DFT results

Mg$_{3}$PbS$_{4}$ (Pm$\bar{3}$m) was studied in PW91, where its near-Fermi-level density of states (DOS, window half-width ≈ 0.4 eV) equals 0.033 states/eV per atom.
Within GGA-PBEsol, rock-salt HfC (Fm$\bar{3}$m) is found to have a near-Fermi-level density of states (DOS, window half-width ≈ 0.4 eV) of 0.150 states/eV per atom, a Drude plasma energy ħω_p averaged over directions of 3.555 eV and a direction-averaged ρλ of 27.04 10⁻¹⁶ Ω m².
Within LDA, Mg$_{4}$Rh$_{3}$Au (Im$\bar{3}$m) is found to have a near-Fermi-level density of states (DOS, window half-width ≈ 0.4 eV) of 0.428 states/eV per atom, an isotropic shear modulus μ (Hill approximation) of 60.93 GPa, a polycrystalline Young's modulus (Hill) of 158.4 GPa, a highest Γ-point phonon frequency of the simulation cell of 335.6 cm⁻¹, a MgRh–MgAu mixing energy (Pm$\bar{3}$m endmembers as reference) of -39.17 meV per atom and an isotropic Poisson ratio (VRH) of 0.300.
Within LDA, B2 Mo$_{0.5}$W$_{0.5}$ (Pm$\bar{3}$m) is found to have a near-Fermi-level density of states (DOS, window half-width ≈ 0.4 eV) of 0.544 states/eV per atom and a mixing energy relative to Mo and W in the Im$\bar{3}$m structure of -10.45 meV per atom.
Within MS2, Zr3TiC4 (Pm-3m) is found to have a near-Fermi-level density of states (DOS, window half-width ≈ 0.4 eV) of 0.148 states/eV per atom.
Ta (Im$\bar{3}$m) was studied in GGA-PBEsol, where its near-Fermi-level density of states (DOS, window half-width ≈ 0.4 eV) equals 1.274 states/eV per atom, its Drude plasma energy ħω_p averaged over directions equals 9.093 eV and its direction-averaged ρλ equals 4.132 10⁻¹⁶ Ω m². When Ta (Im-3m) is measured, the plasma energy is 6.2 eV.
Within RPBE, fcc Cu is found to have a near-Fermi-level density of states (DOS, window half-width ≈ 0.4 eV) of 0.317 states/eV per atom.
rock-salt ZrN (Fm$\bar{3}$m) was studied in MS2, where its near-Fermi-level density of states (DOS, window half-width ≈ 0.4 eV) equals 0.322 states/eV per atom.
fcc La was studied in GGA-PBE, where its near-Fermi-level density of states (DOS, window half-width ≈ 0.4 eV) equals 1.730 states/eV per atom.
Within rev-vdW-DF2, A15 Nb$_{3}$In is found to have a near-Fermi-level density of states (DOS, window half-width ≈ 0.4 eV) of 1.348 states/eV per atom.
Within LDA, LaPd$_{2}$Pb (P4/mmm) is found to have a near-Fermi-level density of states (DOS, window half-width ≈ 0.4 eV) of 0.525 states/eV per atom, an isotropic shear modulus μ (Hill approximation) of 20.27 GPa, a polycrystalline Young's modulus (Hill) of 57.06 GPa, a highest Γ-point phonon frequency of the simulation cell of 131.2 cm⁻¹, an isotropic Poisson ratio (VRH) of 0.408 and a longitudinal wave velocity of the polycrystalline aggregate of 3.420 km/s.
Within LDA, pyrite-type FeTe2 (Pa-3) (remark: doubtful) is found to have a near-Fermi-level density of states (DOS, window half-width ≈ 0.4 eV) of 0.287 states/eV per atom.
Within PW91, CuIr (P4/mmm) is found to have a near-Fermi-level density of states (DOS, window half-width ≈ 0.4 eV) of 1.386 states/eV per atom and a mixing energy relative to Ir and Cu in the Fm$\bar{3}$m structure of 275.4 meV per atom.
Within GGA-PBEsol, NiBiSe (P2$_{1}$3) (on the lattice of PtBiSe) is found to have a near-Fermi-level density of states (DOS, window half-width ≈ 0.4 eV) of 0.573 states/eV per atom.
Within GGA-PBEsol, Ca$_{3}$CdHg$_{2}$ (P$\bar{3}$m1) is found to have a near-Fermi-level density of states (DOS, window half-width ≈ 0.4 eV) of 0.614 states/eV per atom, a CaHg–CaCd mixing energy (Pm$\bar{3}$m endmembers as reference) of -0.509 meV per atom, an isotropic shear modulus μ (Hill approximation) of 23.18 GPa, a polycrystalline Young's modulus (Hill) of 58.34 GPa, a highest Γ-point phonon frequency of the simulation cell of 173.4 cm⁻¹ and an isotropic Poisson ratio (VRH) of 0.259.
Within GGA-PBE, AlB2-type ScB2 (P6/mmm) is found to have a near-Fermi-level density of states (DOS, window half-width ≈ 0.4 eV) of 0.288 states/eV per atom.
TiMo$_{2}$B$_{6}$ (R$\bar{3}$m) was studied in r²SCAN, where its near-Fermi-level density of states (DOS, window half-width ≈ 0.4 eV) equals 0.381 states/eV per atom.
Within GGA-PBE, In$_{4}$Sb$_{3}$N (P$\bar{4}$3m) (remark: doubtful) is found to have a near-Fermi-level density of states (DOS, window half-width ≈ 0.4 eV) of 0.322 states/eV per atom.
Within GGA-PBE, Cu3Au-type Cu$_{3}$Pd is found to have a near-Fermi-level density of states (DOS, window half-width ≈ 0.4 eV) of 0.362 states/eV per atom.
Within GGA-PBEsol, Pt (Fm$\bar{3}$m) is found to have a near-Fermi-level density of states (DOS, window half-width ≈ 0.4 eV) of 1.494 states/eV per atom, an isotropic shear modulus μ (Hill approximation) of 66.23 GPa, a polycrystalline Young's modulus (Hill) of 184.7 GPa, an elastic stiffness constant C$_{11}$ of 360.9 GPa, an elastic stiffness constant C$_{12}$ of 255.3 GPa and an elastic stiffness constant C$_{44}$ of 77.06 GPa. As measured, it has a shear modulus of 60.8 GPa (fcc (A1)), a Young's modulus of 171 GPa (face-centered cubic), a C11 of 346.7 GPa (cubic, single crystal), a C12 of 250.7 GPa (single crystal, 300 K) and a C44 of 76.5 GPa (single crystal, 300 K).
Within r²SCAN, β-LiAl (Fd-3m) is found to have a near-Fermi-level density of states (DOS, window half-width ≈ 0.4 eV) of 0.144 states/eV per atom, a Drude plasma energy ħω_p averaged over directions of 2.516 eV and a direction-averaged ρλ of 42.04 10⁻¹⁶ Ω m².
Ti$_{3}$InN$_{4}$ (Pm$\bar{3}$m) was studied in GGA-PBEsol, where its near-Fermi-level density of states (DOS, window half-width ≈ 0.4 eV) equals 0.454 states/eV per atom, its isotropic shear modulus μ (Hill approximation) equals 151.6 GPa, its polycrystalline Young's modulus (Hill) equals 380.5 GPa, its highest Γ-point phonon frequency of the simulation cell equals 631.9 cm⁻¹, its TiN–InN mixing energy (Fm$\bar{3}$m endmembers as reference) equals 262.5 meV per atom and its isotropic Poisson ratio (VRH) equals 0.255.
ordered Al$_{0.25}$In$_{0.75}$ (I4/mmm) was studied in r²SCAN, where its near-Fermi-level density of states (DOS, window half-width ≈ 0.4 eV) equals 0.407 states/eV per atom.
Within GGA-PBEsol, fcc Au is found to have a near-Fermi-level density of states (DOS, window half-width ≈ 0.4 eV) of 0.304 states/eV per atom, an isotropic shear modulus μ (Hill approximation) of 24.27 GPa, a polycrystalline Young's modulus (Hill) of 69.59 GPa, an elastic stiffness constant C$_{11}$ of 193.7 GPa, an elastic stiffness constant C$_{12}$ of 166.0 GPa and an elastic stiffness constant C$_{44}$ of 35.31 GPa. Experiment gives Au (Fm-3m) a shear modulus of 27.6 GPa, a Young's modulus of 78 GPa (isotropic), a C11 of 186 GPa (single crystal, 298 K, adiabatic), a C12 of 163 GPa (single crystal, 300 K) and a C44 of 42.4 GPa (fcc, single crystal, 300 K).
Within LDA, hexagonal MgB$_{2}$ is found to have a near-Fermi-level density of states (DOS, window half-width ≈ 0.4 eV) of 0.235 states/eV per atom.
TaTiAl$_{2}$ (P4/mmm) (1 + 1 superlattice) was studied in PBE+SOC, where its near-Fermi-level density of states (DOS, window half-width ≈ 0.4 eV) equals 0.679 states/eV per atom.
Within MS2, W (Im-3m) is found to have a near-Fermi-level density of states (DOS, window half-width ≈ 0.4 eV) of 0.461 states/eV per atom.
AgPb3 (Pm-3m) was studied in GGA-PBE, where its near-Fermi-level density of states (DOS, window half-width ≈ 0.4 eV) equals 0.439 states/eV per atom, its isotropic shear modulus μ (Hill approximation) equals 10.20 GPa, its polycrystalline Young's modulus (Hill) equals 28.48 GPa, its highest Γ-point phonon frequency of the simulation cell equals 77.92 cm⁻¹, its isotropic Poisson ratio (VRH) equals 0.396 and its longitudinal wave velocity of the polycrystalline aggregate equals 2.351 km/s.
B2 MgAg (Pm-3m) was studied in LDA, where its near-Fermi-level density of states (DOS, window half-width ≈ 0.4 eV) equals 0.285 states/eV per atom.
hcp Zn was studied in revTPSS, where its near-Fermi-level density of states (DOS, window half-width ≈ 0.4 eV) equals 0.223 states/eV per atom.
Within LDA, Al$_{2}$Mo (I4/mcm) (on the lattice of Al2Cu) is found to have a near-Fermi-level density of states (DOS, window half-width ≈ 0.4 eV) of 0.630 states/eV per atom.
Within GGA-PBE, hexagonal TaB$_{2}$ (remark: doubtful) is found to have a near-Fermi-level density of states (DOS, window half-width ≈ 0.4 eV) of 0.320 states/eV per atom.